Computed values

SiGe in R-3m, (11-20) surface, 4.0 Å film, hydrogen-capped by SevenNet-0 (machine-learned potential) => surface energy γ relative to the bulk crystal and gas-phase H2 0.071 J m-2
LuO3Y in No. 194, (11-20)-oriented surface, 5.5 Å slab by AM05 => ionization potential 3.89 eV
Al in Fm-3m, Hg substituting for Al, 1 in 27 by LDA => density of states N(E) averaged over approximately E_F ± 0.4 eV 0.388 states/eV per atom
ordered Sn0.2Si0.7Ge0.1 in No. 8 by r2SCAN => hole effective mass (harmonic mean over directions) 0.173 m_0, mixing enthalpy with respect to C2/m SnGe4 and C2/m SnSi4 5.927 meV/atom
AlInO3 in No. 194 by MACE-MPA-0 (machine-learned potential) => V/N 11.2 Å3/atom
hcp copper, (0001)-oriented surface, 22.7 Å slab by PBEsol => specific surface energy 1.63 J m-2; vs experiment: Cu (Fm-3m): mean surface energy = 1.7 J/m² (approximate, solid-vapour)
ordered Al0.75In0.25N in No. 215, Cd on the In site, on 1 of 4 sublattice sites by PBEsol => net μ_spin per cell 1 μB, largest single-site spin moment (m_max) 0.121 μB
Fe3Ge5HfMn3Si in No. 3 by PBEsol => ρ_calc 8.824 g cm⁻³, average distance from each atom to its closest neighbor 2.475 angstrom, lattice constant a 4.941 angstrom, cell length b 7.959 angstrom, c-axis length 4.960 angstrom, lattice parameter β (conventional cell) 119.5 °
FeNi2 in Pmmm by LDA => magnetic moment 1.26 μB per atom; vs experiment: FeNi2 (alloy, Fm-3m): saturation moment per atom = 1.444 μB (2 K, SQUID)
Ti3Co3Ge2Si in P3 by PW91 => density of states N(E) averaged over approximately E_F ± 0.4 eV 0.748 states/eV per atom
ordered Sn0.5Ge1.5SiN4 in No. 160, Al on the Si site (6-fold site), on 1 of 4 sublattice sites by PBEsol => lattice constant a 5.845 angstrom, c-axis length 14.28 angstrom, ⟨d⟩ from the doped site to its 6 NNs 2.011 angstrom, volumetric strain based on volume per atom 1.133 %
Au2BiSbTe4 in No. 1, neutral vacant Au site (site 1 of 2), 32-atom simulation cell by PBE => average outward displacement of the defect's nearest neighbors 0.169 angstrom, displacement d_max of the most displaced host atom 0.209 angstrom
alpha-quartz silicon dioxide in No. 154 by LDA => lattice constant a 4.866 angstrom, c-axis length 5.365 angstrom; vs experiment: a = 4.914, c = 5.405 Å (α-quartz)
ordered Mg0.25Hg0.75S in No. 156 by PBEsol => V/N 24.7 Å3/atom
AlAs2B in No. 160, neutral vacant As site (next to 1 B), 28-atom supercell, referenced to the pure elements by PET-OMat-S (machine-learned potential) => energy of formation 1.52 eV
Mg3S5SeZn3 in No. 156, neutral vacant Zn site (next to 4 S), 36-atom supercell, referenced to the pure elements by PBE => energy of formation 4.14 eV
SSeSn in No. 8, 2D slab, 1 monolayer by HSE06@PBE (remark: doubtful) => CBM depth below vacuum 4.91 eV
copper chromium disulfide (CuCrS2) in No. 160 by LDA => largest single-site spin moment (m_max) 3.099 μB; vs experiment: ordered moment = 2.37 μB (for Cr, by neutron diffraction)
Fe3Co2Ni7 in P2/m by MACE-MPA-0 (machine-learned potential) => Θ_D (elastic) 505.0 K
Bi2Sb4Te9 in No. 12, 2D slab, 1 monolayer by PBE+D3(BJ) => cleaving energy 0.45 J m-2
Hf3SeS5 in P31m, sheet, 2 layers by PBE+D3(BJ) => average distance from each atom to its closest neighbor 2.556 angstrom, thickness between the outermost atoms 8.966 angstrom, avg. interlayer spacing 5.873 angstrom
L10 NiCu in P4/mmm by RPBE (remark: doubtful: the average over energy may be far from the value at the Fermi level itself, and can even change the other way) => density of states N(E) averaged over approximately E_F ± 0.4 eV 1.208 states/eV per atom
NiPdCo4S8 in F-43m by PBEsol => density of states N(E) averaged over approximately E_F ± 0.4 eV 0.536 states/eV per atom, mixing enthalpy with respect to I41/amd NiCo2S4 and I41/amd PdCo2S4 7.663 meV/atom
ScY in No. 187, (11-20)-oriented surface, 10.3 Å slab by PBEsol => WF 3.05 eV